DFT results

Q: What does TM give for a neutral Y interstitial in YIrZn in P31m (27-atom cell) (remark: doubtful: a label or description may not fit the structure that was computed)?
A: The mean density of states in a window of roughly ±0.4 eV centred on E$_F$ is 0.543 states/eV per atom.

Task: estimate the r²SCAN result for a neutral B interstitial in Mn2ZnGa in P4/mmm (32-atom cell).
Answer: mean density of states in a window of roughly ±0.4 eV centred on E$_F$ 0.522 states/eV per atom, spin polarization near E$_F$ -28.78 %, net spin magnetic moment per cell 48.93 μB and largest local spin magnetic moment μ$_{spin}$ 3.406 μB

Task: estimate the r²SCAN result for Cd on the Mn site (Cd$_{\mathrm{Mn}}$) in Mn$_2$CoPtNi$_2$Al$_2$ in P$\bar{4}$m2, tetragonal (substitution level 1/8) (remark: doubtful: it relaxed to a cell whose proportions differ from the given one's by over 8%).
Answer: mean density of states in a window of roughly ±0.4 eV centred on E$_F$ 0.332 states/eV per atom, spin polarization near E$_F$ 2.54 %, net spin magnetic moment per cell 36.54 μB and largest local spin magnetic moment μ$_{spin}$ 3.732 μB

Task: estimate the PBEsol result for indium niobate in P2/c, monoclinic.
Answer: atomic volume 12.1 Å^3/atom
Measurements on InNbO4 (P2/c) find a volume of 11.96 Å³/atom (diffraction).

Task: estimate the HSE06 result for Pb substituting for Ti in TiAl2 in C2/m (1 in 18).
Answer: mean density of states in a window of roughly ±0.4 eV centred on E$_F$ 0.356 states/eV per atom

Task: estimate the r²SCAN result for MgFeBi$_2$O$_6$ in R3, rhombohedral.
Answer: mean density of states in a window of roughly ±0.4 eV centred on E$_F$ 0.228 states/eV per atom, spin polarization near E$_F$ 98.66 % and largest local spin magnetic moment μ$_{spin}$ 3.348 μB

Q: What does SevenNet-l3i5 (machine-learned potential) give for the (010) face of Fe$_5$Ir in Cmmm, orthorhombic (17.3 Å thick layer)?
A: The surface energy σ is 3.59 J/m2.

Task: estimate the PBEsol result for the (100) face of Ti$_2$TaNi$_2$Al$_5$ in P4/mbm, tetragonal (12.9 Å thick layer).
Answer: vacuum work function 4.10 eV

Q: What does LDA give for Sr$_2$SbBr in I4$_1$/amd, tetragonal?
A: The bulk elastic modulus is 33 GPa.

Q: What does PET-OMat-S (machine-learned potential) give for Cl substituting for S (site 1 of 3) in Zn6S3SeTe2 in P1 (1 in 6)?
A: The energy of substitution is 0.55 eV.

Task: estimate the PBEsol result for the (100) face of Zn$_6$S$_5$Se in C2, monoclinic (17.2 Å thick layer).
Answer: ionization energy 5.91 eV

Q: What does SevenNet-0 (machine-learned potential) give for MoNiCu in P-6m2?
A: The lowest optical phonon frequency at Γ (imaginary shown as negative) is 30.60 cm^-1.

Q: What does HSE06 give for W on the Mo site (W$_{\mathrm{Mo}}$) in TaNbMoCr in F$\bar{4}$3m, cubic (substitution level 1/8)?
A: The mean density of states in a window of roughly ±0.4 eV centred on E$_F$ is 0.762 states/eV per atom.

Q: What does HSE12 give for Si on the W site (Si$_{\mathrm{W}}$) in MoPt2-type WPt$_2$ (substitution level 1/9)?
A: The mean density of states in a window of roughly ±0.4 eV centred on E$_F$ is 0.350 states/eV per atom.

Task: estimate the HSE06 result for a neutral Al-on-Ge antisite (site 5 of 5) in Zr4AlGe7 in C2 (48-atom cell).
Answer: mean density of states in a window of roughly ±0.4 eV centred on E$_F$ 0.194 states/eV per atom

Task: estimate the HSE06 result for a neutral Sb-on-In antisite defect (Sb$_{\mathrm{In}}$) (site 4 of 5) in In$_5$P$_4$Sb in Cm, monoclinic (supercell size: 30 atoms).
Answer: calculated largest gap near E$_F$ 0.571 eV and calculated E$_{LUMO}$ − E$_{HOMO}$ 0.571 eV

Task: estimate the r2SCAN+rVV10 result for Mn on the Co site (Mn$_{\mathrm{Co}}$) in Co$_2$FeAl in Fm$\bar{3}$m, cubic (substitution level 1/16).
Answer: energy of substitution 0.62 eV

Q: What does r²SCAN give for the (010) surface of CaBiO2Cl in P21/m (6.1 Å film)?
A: The ionization energy is 5.59 eV.

Q: What does PET-OMat-S (machine-learned potential) give for Y$_3$RuAu$_2$ in P4/mmm, tetragonal?
A: The bulk elastic modulus is 91 GPa.

Task: estimate the r2SCAN+rVV10+SOC result for HfTa$_2$MoC$_4$ in I$\bar{4}$m2, tetragonal.
Answer: mean density of states in a window of roughly ±0.4 eV centred on E$_F$ 0.356 states/eV per atom

Q: What does r2SCAN+SOC give for YRe$_4$Si$_2$ in P4$_2$/mnm, tetragonal?
A: The mean density of states in a window of roughly ±0.4 eV centred on E$_F$ is 0.440 states/eV per atom.

Task: estimate the r2SCAN+rVV10 result for the (110) face of TaRuO$_4$ in I4$_1$md, tetragonal (9.6 Å thick layer).
Answer: largest local spin magnetic moment μ$_{spin}$ 0.779 μB

Task: estimate the r²SCAN result for the (11$\bar{2}$0) face of HfNi$_2$As$_2$ in P$\bar{3}$m1, trigonal (7.9 Å thick layer).
Answer: calculated band gap E$_g$ 0.00 eV

Task: estimate the MACE-MPA-0+D3(BJ) (machine-learned potential) result for Br substituting for S (site 1 of 3) in HfPt2S3Se3 in P3m1 (1 in 12).
Answer: energy of substitution 0.50 eV

Q: What does HSE06 give for NbMoSn$_4$ in I4/mcm, tetragonal?
A: The ΔE$_f$ is 0.00 eV per atom.

Q: What does PBEsol give for Ta$_4$Pt$_4$Al$_3$In in P$\bar{4}$3m, cubic?
A: The optical anisotropy Δn (n$_e$ − n$_o$) is 0.000.

Q: What does r2SCAN+rVV10 give for a 2D form of BeTlSbCl$_6$ in P3, trigonal (1 monolayer)?
A: The mean nearest-neighbour distance is 2.243 Å, the distance between the outermost atomic planes is 4.554 Å and the unit-cell edge length a is 6.666 Å.

Task: estimate the r2SCAN+D3(BJ)-ATM result for the (10$\bar{1}$1) face of SrAl$_2$Ge$_2$O$_8$ in P$\bar{3}$, trigonal (11.9 Å thick layer).
Answer: electron affinity (EA) 3.57 eV

Task: estimate the optPBE-vdW result for the (100) face of actinium oxychloride in P4/nmm, tetragonal (10.5 Å thick layer).
Answer: ionization energy 5.35 eV

Q: What does PBEsol give for CoRuAg$_3$Cu$_3$ in P2/m, monoclinic?
A: The mean density of states in a window of roughly ±0.4 eV centred on E$_F$ is 0.694 states/eV per atom, the spin polarization near E$_F$ is -31.95 %, the largest local spin magnetic moment μ$_{spin}$ is 1.625 μB and the enthalpy of mixing ΔH$_{mix}$ from the R$\bar{3}$m end members Co$_2$Ag$_3$Cu$_3$ and Ru$_2$Ag$_3$Cu$_3$ is 4.577 meV/atom.

Task: estimate the r²SCAN result for a neutral N vacancy (V$_{\mathrm{N}}$) (site 1 of 2) in Zr$_4$AlN$_3$ in P6$_3$/mmc, hexagonal (supercell size: 48 atoms).
Answer: average outward displacement of the defect's nearest neighbors 0.049 Å and maximum host-atom displacement 0.063 Å

Task: estimate the PBEsol result for Tl₂PtCl₄Br₂ in I4/mmm.
Answer: calculated minimum vertical band gap 1.246 eV